Simulation summary

- monoclinic Ag<sub>2</sub>CdGeTe<sub>2</sub>Se<sub>2</sub> (space group C2), (100) plane strained biaxially by +0.75%: HSE12 calculated band gap 0.99 eV
- tetragonal CsMg<sub>2</sub>GaSe<sub>4</sub> (space group I-42m): DFT-r2SCAN (remark: without LO-TO splitting) top zone-centre optical mode 251 cm⁻¹
- cubic Zn<sub>6</sub>SnO<sub>8</sub> (space group Fm-3m): PBEsol+U C<sub>44</sub> 80.35 GPa, polycrystalline Poisson's ratio ν (Hill average) 0.314, polycrystalline P-wave velocity 5.998 km/s, polycrystalline shear wave velocity 3.126 km/s, Θ<sub>D</sub> (elastic) 473.2 K
- monoclinic Cu<sub>2</sub>CdSiS<sub>2</sub>Te<sub>2</sub> (space group C2), +2% strain along [001], no Poisson relaxation: DFT-PBEsol strain energy 2.544 meV/atom, uniaxial stress (+ tensile, − compressive) 1.782 GPa
- AcLaLi4K2As4 (space group C2/m, No. 12): r²SCAN+SOC (remark: doubtful: it includes the strain energy of another functional's geometry) E<sub>form</sub> -1.09 eV/atom
- Pb2TiHfO6 (space group P4mm): DFT-PBEsol (remark: without LO-TO splitting) top zone-centre optical mode 775 cm⁻¹
- Nb3S3SeTe2 (space group Cm): rVV10 density of electronic states g(E) within roughly 0.2 eV on either side of the Fermi level 0.920 states/eV per atom
- tetragonal MgAg<sub>2</sub>SiS<sub>4</sub> (space group P-42m): DFT-r2SCAN theoretical density 3.794 g/cm3, avg. NN distance r<sub>NN</sub> 2.285 Å, unit cell dimension a 5.438 Å, cell length c 5.867 Å, avg. NN distance at the Si site (4 neighbors) 2.142 Å
- tetragonal FeGe<sub>2</sub> (iron digermanide) (space group P4<sub>2</sub>/mnm): GW (G₀W₀@HSE06) calculated band gap 0.92 eV [experiment: FeGe2 (I4/mcm): band gap 0 eV (metallic, no gap)]
- La6Cd3In (space group Pmm2): DFT-HSE06 (remark: doubtful) density of electronic states g(E) within roughly 0.2 eV on either side of the Fermi level 0.869 states/eV per atom
- tetragonal Pd<sub>2</sub>AgSn (space group P4/mmm), lattice fixed to that of Au<sub>2</sub>AgSn: DFT-HSE06 density of electronic states g(E) within roughly 0.2 eV on either side of the Fermi level 0.347 states/eV per atom
- orthorhombic VNbSiGe (space group Pmm2): HSE03 (remark: without LO-TO splitting) top zone-centre optical mode 365 cm⁻¹
- monoclinic InGa<sub>2</sub>AlAs<sub>4</sub> (space group Cm), lattice fixed to that of InGa<sub>2</sub>AlP<sub>4</sub>: r²SCAN+rVV10 calculated minimum vertical band gap 1.626 eV
- rhombohedral Mg<sub>2</sub>Cd<sub>5</sub>STe<sub>6</sub> (space group R3m), (0001) plane strained biaxially by +2.4%: DFT-HSE06 (remark: without LO-TO splitting) top zone-centre optical mode 359 cm⁻¹
- cubic Sc<sub>4</sub>Au<sub>4</sub>Sn<sub>3</sub>Ge (space group P-43m): PET-OMat-S (machine-learned potential) average lattice thermal conductivity at 300 K 7.322 W m-1 K-1, lattice thermal conductivity (κ<sub>xx</sub> + κ<sub>yy</sub> + κ<sub>zz</sub>)/3 at 300 K with one isotope per element 7.355 W m-1 K-1
- ZnSc2SSe3 (space group P1): DFT-PBEsol E<sub>form</sub> -1.20 eV/atom
- Ca2PbBr6 (space group C2/m): DFT (LDA) CBM effective mass 0.77 m_0
- tetragonal MnAu<sub>2</sub> (space group I4/mmm): DFT-r2SCAN volume 16.7 Å³ per atom
- tetragonal NiZnAs (space group P4/nmm): GAM E<sub>form</sub> -0.11 eV/atom
- SrBe2P2 (space group I4/mmm): SOGGA11 volume 17.7 Å³ per atom
- tetragonal TiIrRuAl<sub>6</sub> (space group P4mm): PET-OMat-S (machine-learned potential) shear modulus (VRH average) 47.37 GPa, Hill-averaged Young's modulus 123.4 GPa, C<sub>11</sub> 200.8 GPa, C<sub>12</sub> -1.53 GPa, C<sub>13</sub> 95.36 GPa, C<sub>33</sub> 196.0 GPa
- tetragonal hafnium dioxide, under +3.6% shear between [001] and [110]: M06-2X calculated minimum vertical band gap 9.401 eV [experiment: unstrained HfO2 (phase not stated): smallest direct gap 5.9 eV]
- trigonal Ba<sub>3</sub>S<sub>2</sub>Se (space group P-3m1): B3LYP calculated band gap 3.40 eV
- cubic N<sub>2</sub>H<sub>8</sub>AtCl (space group F-43m): MS1 (remark: doubtful) reciprocal of the direction-averaged inverse hole effective mass 1.999 m_0